Simulation summary

ordered In₀.₅Ga₀.₅P₀.₅As₀.₅ (space group P3m1), (11-20) face, 8.1 Å slab | PBE+D4 | computed smallest direct gap: 1.468 eV
antifluorite K2Se (space group Fm-3m), (111) surface, 8.6 Å film | PBE+D3 | computed smallest direct gap: 2.194 eV
Hf₃SeS₅ (space group P31m), two-dimensional crystal, 2-layer | LDA | computed smallest direct gap: 1.452 eV [experiment: bulk Hf3SeS5 (alloy, P-3m1): band gap = 1.73 eV (300 K, optical absorption edge)]
corundum-type In2O3 (space group R-3c) | WC | computed smallest direct gap: 1.148 eV [experiment: In2O3 (Ia-3): band gap = 2.6 eV]
ordered Hf₀.₅Zr₀.₅O₂ (space group Pc) | PBE0@PBE | computed smallest direct gap: 7.029 eV
Zn₃O₂S (space group Imm2), (100) face, 5.2 Å slab | HSE06@PBE | computed smallest direct gap: 3.403 eV
InAlSbBi (space group R3m), (11-20) face, 9.2 Å slab | SCAN | computed smallest direct gap: 0.818 eV
ordered Sn₀.₅Ge₀.₅O₂ (space group I4₁md) | HSE06@PBE | computed smallest direct gap: 2.454 eV
zincblende AlN, (110) face, 14.0 Å slab | PBE0@PBE | computed smallest direct gap: 4.751 eV [experiment: AlN (F-43m): smallest direct gap = 5.93 eV (film, spectroscopic ellipsometry)]
4H-SnS₂, two-dimensional crystal, 2-layer | PBE+D3 | computed smallest direct gap: 1.673 eV [experiment: bulk SnS2 (CdI2 type (C6), P-3m1): smallest direct gap = 2.88 eV (direct transition, optical absorption)]
In₂AlPAs₂ (space group Cm) | HSE (remark: doubtful: the result may owe much to the strain of another method's geometry) | computed smallest direct gap: 1.750 eV
ordered W₀.₅Mo₀.₅Te₂ (space group Cm), two-dimensional crystal, number of layers: 1 | vdW-DF-cx | computed smallest direct gap: 1.110 eV
tungstenite (WS₂) (space group P6₃/mmc), two-dimensional crystal, 5-layer | r2SCAN+rVV10 | computed smallest direct gap: 1.943 eV [experiment: bulk WS2 (P63/mmc): smallest direct gap = 1.97 eV (spectroscopic ellipsometry)]
Hf₃S₄Se₂ (space group C2/m) | LDA | computed smallest direct gap: 0.731 eV
potassium silver oxide KAgO₂ (space group P2₁/c), (010) face, 7.4 Å slab | HSE06@PBE | computed smallest direct gap: 1.590 eV
SrIn2SbP (space group P63mc) | HSE06@PBE (remark: doubtful: the gap is so narrow that the bands may be crossed or inverted) | computed smallest direct gap: 0.174 eV
epsilon-In₂S₃, (0001) face, 11.7 Å slab | HSE06+D3(BJ) | computed smallest direct gap: 1.723 eV [experiment: bulk In2S3 (β, I41/amd): smallest direct gap = 2.03 eV (300 K, optical)]
ZrPtS₂Se₂ (space group Pm) | HSE06@PBE | computed smallest direct gap: 1.308 eV
indium selenide InSe (space group R3m), two-dimensional crystal, 3-layer | r2SCAN+rVV10 | computed smallest direct gap: 1.230 eV [experiment: bulk InSe (rhombohedral, R3m): smallest direct gap = 1.35 eV]
thortveitite-type Mg2As2O7 (space group C2/m), (110) surface, 15.5 Å film | HSE06@PBE (remark: doubtful: differences from other cells or methods may come from unequal k-meshes, smearings or other settings) | computed smallest direct gap: 5.044 eV
SnSi₂Ge₃ (space group Imm2), (010) face, 12.1 Å film with H-terminated surfaces | HSE06@PBE | computed smallest direct gap: 1.166 eV
WZ AlAs, (10-10) face, 17.4 Å slab | GGA-PBEsol | computed smallest direct gap: 1.590 eV [experiment: bulk AlAs (cubic, F-43m): smallest direct gap = 2.95 eV]
ZrSiC2 (space group P63mc) | r²SCAN | computed smallest direct gap: 1.165 eV
zinc chloride ZnCl₂ (space group Pna2₁), (100) face, 12.8 Å slab | PBE0@PBE | computed smallest direct gap: 5.517 eV
wurtzite GaAs (space group P63mc), (10-10) surface, 6.9 Å film | PBE0@PBE | computed smallest direct gap: 2.433 eV [experiment: bulk GaAs (sphalerite, F-43m): band gap = 1.42 eV (298 K)]
InAl2PAs2 (space group I-4m2), (100) surface, 6.1 Å film | GGA-PBEsol (remark: doubtful: the gap is so narrow that the bands may be crossed or inverted) | computed smallest direct gap: 0.602 eV
SrZnNF (space group P4/nmm), (100) face, 5.5 Å slab | GGA-PBEsol | computed smallest direct gap: 0.830 eV
GeSiO4 (space group P21/c), (001) surface, 4.7 Å film | HSE06@PBE | computed smallest direct gap: 6.266 eV
zincblende InP, (110) face, 10.5 Å slab | HSEsol | computed smallest direct gap: 1.725 eV [experiment: bulk InP (F-43m): band gap = 1.35 eV (300 K)]
aluminum gallium phosphide AlGa₅P₆ (space group Cm) | HSE06@PBE | computed smallest direct gap: 2.432 eV
BiSbTe3 (space group C2/m), sheet, 1 layer | LDA | computed smallest direct gap: 1.003 eV
MoSeTe (space group P-3m1) | PBE+SOC | computed smallest direct gap: 1.149 eV